First-principles data

We ran hybrid DFT (HSE06) on PbCa2CuSi2O8 in P-3m1 (on the lattice of BaCa2CuSi2O8) and found that its largest atomic spin magnetic moment is 0.824 μB. When ordered K0.5Na0.5AlGe in P4mm, tetragonal (at 2 gigapascals) is calculated with PET-OMAD-S (machine-learned potential), the wavenumber of the lowest-lying optical phonon at the Brillouin zone centre (negative if imaginary) is 91.82 cm⁻¹. We ran EAM (force field) on AuCu2Al in P4/mmm, tetragonal and found that its V/N is 14.5 Å3/atom. We ran PET-OMat-S (machine-learned potential) on Hf2MnOs3 in R-3m, rhombohedral (remark: without LO-TO splitting) and found that its maximum zone-center phonon frequency (no LO-TO splitting) is 283 cm⁻¹. When FeCo3Pd in P-1, triclinic (P-1 ordered phase, 62% dissimilar pairs) is calculated with DFT (r2SCAN) (remark: doubtful: it includes the strain energy of another functional's geometry), the total-energy difference E − E(ordered Cm) is -22.67 meV/atom. We ran r2SCAN+D3(BJ) on α-As2Te3 in C2/m (+4.5% shear strain between [001] and [010]) (remark: doubtful) and found that its electron effective mass m* is 0.17 mₑ. When unstrained As2Te3 (C2/m) is measured, the electron mass is 0.36 m_e (300 K). When ordered Zr1.5Hf0.5AlC in P-3m1, trigonal is calculated with SevenNet-l3i5 (machine-learned potential), the wavenumber of the lowest-lying optical phonon at the Brillouin zone centre (negative if imaginary) is 33.26 cm⁻¹. We ran DFT-PBEsol on SrTiV2O8 in P-3m1, trigonal (initial symmetry P-3) and found that its formation energy from the elements is -2.72 eV atom⁻¹. When EuAgSeF in P4/nmm, tetragonal is calculated with DFT-PBEsol, the unit cell dimension a is 4.055 angstrom, the lattice parameter c is 9.109 angstrom, the crystal density is 7.933 g/cm³ and the average nearest-neighbor distance is 2.620 angstrom. When it is measured, a = 4.154, c = 9.218 Å (293 K, diffraction). When Y2Sc2O in P4/mmm, tetragonal is calculated with DFT (r2SCAN), the unit cell dimension a is 5.087 angstrom, the lattice parameter c is 4.242 angstrom, the crystal density is 4.292 g/cm³, the average nearest-neighbor distance is 2.528 angstrom, the shortest O–neighbor distance in the first coordination shell is 2.121 angstrom and the longest O bond length in the first coordination shell is 2.121 angstrom. When W2MnPtNi2 in P4mm, tetragonal (-1.6% (100) biaxial strain) is calculated with DFT-PBEsol, the V/N is 12.9 Å3/atom. We ran DFT (r2SCAN) on AgNi3Cu2 in P-3m1, trigonal (keeping the CoNi3Cu2 lattice) and found that its B_0 is 265 GPa. When a freestanding sheet of ordered SnSe0.5Te0.5 (biaxially strained in plane by +1%) is calculated with HSE12s, the calculated bandgap energy is 1.30 eV. When stannite Cu2CdGeTe4 (ε_biax = +2.4% in the (001) plane, all other strains zero) is calculated with B3LYP, the calculated minimum direct band gap is 0.784 eV. We ran DFT (r2SCAN) on Ta2MoAl8Ni in P3m1 and found that its formation energy from the elements is -0.30 eV atom⁻¹. We ran optB86b-vdW on Rb3CoH6 in Fm-3m, cubic (+2.4% (111) biaxial strain) and found that its median photon energy of the optical transitions is 5.966 eV, its ΔE vs. the undeformed cell is 2.403 meV/atom and its avg. in-plane stress (+ = tension) is 1.147 GPa.